Computed values

Calculations on RuCo (No. 166) with PET-OMat-S (machine-learned potential) yield an atomic volume of 12.6 Å³/atom.
Calculations on PbSnAs2 (R3m) with revPBE+D3(BJ) yield an atomic volume of 33.3 Å³/atom.
Calculations on MoSeTe (P63mc) (-1% biaxial strain in the (0001) plane) with PBE+D3(BJ) yield a strain-induced change in total energy of 2.744 meV atom⁻¹ and a mean in-plane stress σ∥ (positive = tensile) of -1.944 GPa.
In the lab, Ca2In (Pnma) shows a volume of 32.53 Å³/atom (diffraction). Calculations on Ca2In (No. 62) with PBEsol yield an atomic volume of 30.8 Å³/atom.
With RPBE, we obtain for ScSbGe2Te2 (No. 99) a N(E) within ~0.2 eV of EF of 0.477 states/eV per atom.
Calculations on neodymium monoselenide (No. 225) (at the lattice parameters of NdTe) with PBE yield a magnetic moment of 1.92 Bohr magnetons per atom.
Calculations on LaYAl2O6 (No. 121) ((001) plane strained biaxially by +3%) with PBE (remark: doubtful) yield a harmonic mean of the directional hole effective masses of 2.117 m_0.
Calculations on Mn2NiCuSb2 (No. 160) (uniaxially strained by +0.8% along [0001]) with PBEsol yield a unit-cell edge length a of 4.168 Å, a unit-cell parameter c of 20.65 Å, a crystallographic density Dx of 7.628 g cm⁻³, a ⟨dNN⟩ of 2.535 Å, a minimum first-shell coordination distance d_min of Sb of 2.532 Å and a longest center-to-vertex distance in the Sb coordination polyhedron of 2.946 Å.